First-principles data

formula & space group & system & method & remark & result & experimental value \\
\hline
Ga2AlAsSb2(100) & Imm2 & slab thickness = 8.6 Å & revTPSS & doubtful: it includes the strain energy of another functional's geometry & surface energy σ 0.54 J m⁻² & - \\
W & Pm-3n & (111) surface, 8.4 Å film & r²SCAN & - & electronic density of states near the Fermi level (within about 0.2 eV) 0.823 states/eV per atom & - \\
Ge3C & R3m & - & GGA-PBE & - & a-axis lattice constant 3.664 Å; c lattice constant 18.45 Å & - \\
monoclinic zirconia(010) & - & slab thickness = 7.9 Å & vdW-DF-cx & - & electron affinity χ 1.24 eV & ZrO2 (phase not stated): electron affinity 2.5 eV \\
Al2MgO4 spinel & - & - & LDA & - & V/N 9.2 Å³/atom & volume 9.87 Å³/atom (diffraction) \\
zinc-blende ZnS & F-43m & Se on the S site, substituted fraction x = 1/16 & r²SCAN & - & a-axis lattice constant 5.402 Å; average distance from the impurity site to the 4 nearest atoms 2.426 Å; ΔV/V (per-atom volumes) 0.942 % & - \\
cubic CsO4Cl(001) & F-43m & slab thickness = 4.0 Å & r²SCAN & - & valence band maximum below the vacuum level 7.22 eV & - \\
Ti2SiGe & P-6m2 & (010) surface, 5.2 Å film & r²SCAN & doubtful: it includes the strain energy of another functional's geometry & surface energy σ 1.79 J m⁻² & - \\
titanium orthosilicate(110) & Imm2 & slab thickness = 14.6 Å & LAK & doubtful: it includes the strain energy of another functional's geometry & surface energy σ 1.43 J m⁻² & - \\
magnesium zinc selenide MgZnSe2 & P6_3mc & Sb on the Mg site, 12.5% Sb-doped & GGA-PBEsol & - & a-axis lattice constant 4.084 Å; c lattice constant 13.71 Å; average distance from the impurity site to the 4 nearest atoms 2.801 Å; ΔV/V (per-atom volumes) 2.089 % & - \\
potassium manganese telluride K2MnTe2 & Ibam & - & GGA-PBE & - & net magnetization 1.00 μB/atom & - \\
Nb2SC & Imm2 & - & GGA-PBE & - & V/N 13.5 Å³/atom & - \\
Al5P3As2(100) & Imm2 & slab thickness = 7.9 Å & LDA & doubtful: it includes the strain energy of another functional's geometry & surface energy σ 1.03 J m⁻² & - \\
BiSbTe3 & - & neutral vacant Te site (next to 1 Bi and 2 Sb) in a sheet, supercell size: 20 atoms, reference: pure elements & PW91 & doubtful: it includes the strain energy of another functional's geometry & formation energy 1.27 eV & - \\
Cd2SeTe & P3m1 & - & GGA-PBE & - & a-axis lattice constant 4.518 Å; c lattice constant 7.394 Å; density ρ 5.481 g/cm3; average nearest-neighbor distance ⟨dNN⟩ 2.725 Å; minimum interatomic distance 2.679 Å & - \\
magnesium ruthenium carbide Mg3RuC4 & Immm & (100) facet, slab thickness = 5.1 Å & r2SCAN+D3(BJ) & - & electronic density of states near the Fermi level (within about 0.2 eV) 0.521 states/eV per atom & - \\
rock-salt ScN & Fm-3m & neutral F interstitial, 32-atom cell & GGA-PBE & - & largest displacement magnitude among host-lattice atoms 0.284 Å & - \\
Sc2GaN3 & Immm & (010) surface, 6.7 Å film & SevenNet-0+D3(BJ) (machine-learned potential) & - & surface energy σ 1.53 J m⁻² & - \\
MnNiAl2 intermetallic & P4/mmm & (110) facet, slab thickness = 5.9 Å & rev-vdW-DF2 & - & work function Φ 4.88 eV & - \\
hafnium titanium oxide Hf3TiO8 & P-43m & neutral vacant Hf site, supercell size: 24 atoms, reference: pure elements & GGA-PBE & doubtful: it includes the strain energy of another functional's geometry & formation energy 16.85 eV & - \\
WSTe & P6_3mc & two-dimensional crystal, 2 ML & LDA & doubtful & valence band maximum below the vacuum level 3.46 eV & - \\
magnesium phosphide(10-11) & P-3m1 & slab thickness = 12.5 Å & GGA-PBE & - & valence band maximum below the vacuum level 5.53 eV & - \\
full-Heusler MnCo2Si & - & - & revPBE & doubtful & electronic density of states near the Fermi level (within about 0.2 eV) 0.290 states/eV per atom; electron spin polarization in an energy window around EF 99.66 % & - \\
TiPbS2Se2 & P3m1 & V substituting for Pb, 1 in 4 & LDA & - & electronic density of states near the Fermi level (within about 0.4 eV) 0.466 states/eV per atom & - \\